r²SCAN predicts that Pd_Co (next to 5 Co, 2 Ge, 3 Ni and 3 Si) in Co3NiSiGe (#6) (16.7% Pd) has a DOS near EF (about ±0.4 eV) of 0.523 states/eV per atom, a degree of spin polarisation around EF of -30.81 %, a net spin magnetic moment per cell of 4.322 Bohr magnetons and a largest local magnetic moment (spin contribution) of 1.297 Bohr magnetons.
SevenNet-0 (machine-learned potential) predicts that monoclinic CsHSO4 has a volume per atom of 17.5 Å³/atom. Measurements on it find a volume of 16.31 Å³/atom (diffraction).
GGA-PBE gives the (11-20) surface of TiNiSi4 (R-3m) (5.5 Å film) (remark: doubtful: it includes the strain energy of another functional's geometry) a surface energy of 1.47 J m-2.
revPBE gives a (11-20)-oriented CuPt-ordered GaAs0.5Sb0.5 surface (10.4 Å film) (remark: doubtful: it includes the strain energy of another functional's geometry) a surface energy of 0.38 J m-2.
DFT-LDA predicts that a (010)-oriented PdNiGeSi surface (#31) (5.5 Å film) has a calculated bandgap of 0.00 eV.
GGA-PBE gives CdSn2Te3 (P-3m1) (remark: doubtful) a DOS near EF (about ±0.4 eV) of 0.221 states/eV per atom.
DFT-LDA predicts that a 2D slab of Sb2SeSTe (#10) (3 layers) has an ionisation energy of 5.31 eV.
r²SCAN gives PtNi3 (#12) a net magnetization of 0.71 Bohr magnetons per atom. Measurements on Ni0.75Pt0.25 (alloy) find a saturation moment per atom of 0.44 μB.
GGA-PBE gives a (110)-oriented Nb5CN4 surface (#87) (9.9 Å film) a DOS near EF (about ±0.2 eV) of 0.435 states/eV per atom.
GGA-PBE predicts that neutral Ga_Al in ordered Ga0.75Al0.25N (#215) (32-atom cell) has a mean radial displacement of the defect's first coordination shell (positive outward) of 0.055 Å and a largest host-atom relaxation distance of 0.055 Å.
PET-OMat-S (machine-learned potential) predicts that a (010)-oriented AlBN2 surface (#8) (5.3 Å film) has a surface energy of 1.69 J m-2.
r²SCAN gives a neutral Ir-on-Mg antisite in MgIr2Si (Fm-3m) (32-atom cell) a mean radial displacement of the defect's first coordination shell (positive outward) of 0.021 Å and a largest host-atom relaxation distance of 0.021 Å.
DFT-LDA predicts that a (110)-oriented zincblende Sn0.5Ge0.5 surface (4.3 Å film, hydrogen-capped) has a surface energy γ relative to the bulk crystal and gas-phase H2 of 0.242 J m-2.
DFT-LDA predicts that W14TaMo (I-42m) has a DOS near EF (about ±0.4 eV) of 0.440 states/eV per atom and a mixing enthalpy with respect to P-4m2 W7Mo and P-4m2 W7Ta of -2.439 meV atom⁻¹.
GGA-PBE predicts that a film with its surfaces parallel to the (0001) planes of Ru (about 9 Å thick, with Fe for the outermost Ru) has an E_vac − EF of 4.43 eV.
PBE+D3(BJ) predicts that Na_Ca in cubic CsCaCl3 (1 in 7) has an energy of substitution of 4.65 eV.
PBEsol+U predicts that a (001)-oriented NiWO4 surface (#13) (7.3 Å film) (remark: not the ground state) has a largest local magnetic moment (spin contribution) of 1.730 Bohr magnetons.
PBE+D3(BJ) gives a neutral Te vacancy (next to 6 Bi) in Bi4S3Te3 (P1) (30-atom cell) a mean radial displacement of the defect's first coordination shell (positive outward) of -0.200 Å and a largest host-atom relaxation distance of 0.416 Å.
GGA-PBE gives the (100) surface of KCdSb (P4/nmm) (19.2 Å film) an ionisation energy of 3.21 eV.
PBE+D3 predicts that Sn_In (next to 3 As and 1 P) in CuPt-ordered InP0.5As0.5 (1 in 14) (remark: doubtful: it includes the strain energy of another functional's geometry) has an energy of substitution of 0.45 eV.
GGA-PBE gives Al_Sn in SnSe2O6 (#205) (1 in 4) a net spin magnetic moment per cell of 0.999 Bohr magnetons and a largest local magnetic moment (spin contribution) of 0.075 Bohr magnetons.
PBE+D3(BJ) gives In_Mo (site 3 of 4) in ordered MoS1.25Se0.75 (#156) (1 in 12) an energy of substitution of 4.55 eV.
GGA-PBE predicts that a film with its surfaces parallel to the (100) planes of Pd2InSb (about 8 Å thick (on the ordered crystal's own axes), with Al for the outermost In) has an average nearest-neighbor distance of 2.661 Å, a geometric thickness (center to center of the outermost atoms) of 5.416 Å and a first-neighbor distance from a substitutional site to the film's host atoms of 2.581 Å.
MACE-MPA-0 (machine-learned potential) gives neutral Al_Sb in ordered AlAs0.5Sb0.5 (#160) (28-atom cell, from the pure elements) a formation energy of 1.65 eV.
HSE06@PBE gives a (0001)-oriented beta-Si3N4 surface (#176) (7.3 Å film) a calculated bandgap of 3.30 eV. Experimentally, bulk Si3N4 (amorphous) has a band gap of 5.0 eV (approximate value).
WC gives a (110)-oriented TaVRu2 surface (#123) (10.3 Å film) an E_vac − EF of 4.72 eV.
vdW-DF-C09 predicts that a neutral Si-on-Ge antisite (next to 4 Si) in SnSi2Ge3 (P3m1) (24-atom cell) has a DOS near EF (about ±0.4 eV) of 0.080 states/eV per atom.
GGA-PBE gives a (11-20)-oriented hexagonal Y2O3 surface (#164) (9.2 Å film) an average nearest-neighbor distance of 2.208 Å, a film thickness (nucleus to nucleus) of 7.601 Å and a min. internuclear distance of 2.107 Å.
GGA-PBEsol gives RuVO4 (Cmmm) a DOS near EF (about ±0.2 eV) of 0.574 states/eV per atom.
r²SCAN gives a (10-10)-oriented LiAuSn2 surface (#164) (15.0 Å film) a DOS near EF (about ±0.2 eV) of 0.414 states/eV per atom.
GGA-PBE gives a neutral O interstitial in Ga2AlAs3 (Cm) (30-atom cell, from the pure elements) (remark: doubtful: it includes the strain energy of another functional's geometry) a formation energy of -1.21 eV.
GGA-PBE predicts that Hf2TiGeO8 (Pmmm) has an ε∞ (isotropic average) of 5.462 and a direction-averaged n(0) of 2.337.